Calculated properties

With MACE-MPA-0 (machine-learned potential), we obtain for Ir3Ta in I4/mmm, tetragonal a mean atomic volume of 15.1 Å³ per atom. In the lab, Ir3Ta (Pm-3m) shows a volume of 14.67 Å³/atom (diffraction).

With HSE06, we obtain for ZnPd2Ag in P4/mmm, tetragonal (P4/mmm before relaxation) a mean atomic volume of 15.2 Å³ per atom.